DFT results

## Hf (Fm-3m)
DFT-PBEsol results
elastic tensor component C$_{44}$: 67.33 GPa

## rutile NbO$_2$
MACE-MPA-0 (machine-learned potential) results
elastic tensor component C$_{44}$: 69.64 GPa
ν$_H$: 0.357
longitudinal sound velocity v$_l$ (polycrystalline): 7.601 km/s
v$_t$ (polycrystal): 3.582 km/s
Θ$_D$ (elastic): 521.0 K
observed: NbO2 (tetragonal, I41/a): Poisson's ratio = 0.319 (296 K, Hill average from single-crystal constants, ultrasonic pulse), longitudinal speed of sound = 7.832 km/s (296 K, Hill average from single-crystal constants, ultrasonic pulse), transverse speed of sound = 4.041 km/s (296 K, Hill average from single-crystal constants, ultrasonic pulse), Debye temperature = 597.1 K (298 K, from elastic constants, Hill average from single-crystal constants, ultrasonic pulse)

## tetragonal GdSeS (P4/nmm, #129)
MACE-MPA-0 (machine-learned potential) results
elastic tensor component C$_{44}$: 37.42 GPa

## CdCl2-type NiCl$_2$
rev-vdW-DF2 results
elastic tensor component C$_{44}$: 6.57 GPa
highest spin magnetic moment among all atomic sites: 1.422 μ_B
ν$_H$: 0.277
observed: ordered moment = 2.11 μB (for Ni)

## tetragonal Mn$_2$Pd$_3$Ag$_3$ (I4mm, #107)
SevenNet-l3i5 (machine-learned potential) results
elastic tensor component C$_{44}$: 44.76 GPa

## Cu (Fm-3m)
DFT (LDA) results
elastic tensor component C$_{44}$: 99.75 GPa
ν$_H$: 0.348
longitudinal sound velocity v$_l$ (polycrystalline): 5.334 km/s
v$_t$ (polycrystal): 2.572 km/s
Θ$_D$ (elastic): 387.8 K
observed: C44 = 75.4 GPa (cubic, single crystal, 298 K), Poisson's ratio = 0.326, longitudinal speed of sound = 4.6 km/s (commercially pure copper M2), transverse speed of sound = 2.27 km/s (298 K), Debye temperature = 310 K (fcc, 298 K)

## rhombohedral VWCN (R3m, #160)
PET-OMAD-S (machine-learned potential) results
elastic tensor component C$_{44}$: 162.5 GPa
ν$_H$: 0.296
longitudinal sound velocity v$_l$ (polycrystalline): 6.665 km/s
v$_t$ (polycrystal): 3.586 km/s
Θ$_D$ (elastic): 562.4 K

## hexagonal TlNa$_2$ (P6/mmm, #191)
DFT-PBEsol results
elastic tensor component C$_{44}$: 2.96 GPa
Drude ħω_p (rms average over x, y and z): 5.589 eV
in-plane Drude plasma frequency: 3.951 eV
free-carrier plasma energy in the c direction: 7.905 eV
bulk resistivity × MFP, directional mean: 14.49 10⁻¹⁶ Ω m²
(ρλ)_ab: 25.77 10⁻¹⁶ Ω m²

## rhombohedral Li$_2$TaAsO$_6$ (R3, #146)
MACE-MPA-0 (machine-learned potential) results
elastic tensor component C$_{44}$: 127.5 GPa
ν$_H$: 0.201
longitudinal sound velocity v$_l$ (polycrystalline): 6.939 km/s
v$_t$ (polycrystal): 4.247 km/s
Θ$_D$ (elastic): 648.9 K

## trigonal Na$_3$LiS$_4$ (P-3m1, #164)
PET-MAD-S 1.6+D3(BJ) (machine-learned potential) results
remark: doubtful: the cell is unstable against strain in DFT
elastic tensor component C$_{44}$: 10.35 GPa
ν$_H$: 0.313
longitudinal sound velocity v$_l$ (polycrystalline): 4.886 km/s
v$_t$ (polycrystal): 2.550 km/s
Θ$_D$ (elastic): 313.7 K

## tetragonal Nb$_3$V$_2$N$_5$ (I4/mmm, #139)
PET-OMat-S (machine-learned potential) results
elastic tensor component C$_{44}$: 86.78 GPa
ν$_H$: 0.303
longitudinal sound velocity v$_l$ (polycrystalline): 7.848 km/s
v$_t$ (polycrystal): 4.171 km/s
Θ$_D$ (elastic): 638.5 K

## CdMnSeTe (I-4m2)
MACE-MPA-0 (machine-learned potential) results
remark: not the ground state
elastic tensor component C$_{44}$: 16.74 GPa
ν$_H$: 0.354
longitudinal sound velocity v$_l$ (polycrystalline): 3.342 km/s
v$_t$ (polycrystal): 1.587 km/s
Θ$_D$ (elastic): 168.7 K